{"formula": "intermetallic AgCuGa", "sg": "P3m1", "xc": "PET-OMat-S (machine-learned potential)", "remark": "without LO-TO splitting", "highest Γ-point phonon frequency [cm-1]": 191}
{"formula": "delafossite InCuO2", "sg": "R-3m", "case": "external pressure of 6 GPa", "xc": "PET-OMAD-S (machine-learned potential)", "remark": "without LO-TO splitting", "highest Γ-point phonon frequency [cm-1]": 688, "measured": "InCuO2 (3-layer polytype, R-3m) at ambient pressure: highest zone-centre phonon = 678 cm⁻¹ (powder, Raman)"}